Simulation summary

Task: estimate the r2SCAN+rVV10 result for SbTe (P-3m1, trigonal).
Answer: a 4.305 Å and c 24.24 Å
Experiment gives it a = 4.26, c = 23.9 Å (BiSe type).

Task: estimate the rigid-ion Morse (force field) result for Al<sub>2</sub>O<sub>4</sub>Sr (C2, monoclinic).
Answer: volume 13.3 Å3/atom
When Al2O4Sr (P21) is measured, the volume is 13.71 Å³/atom (diffraction).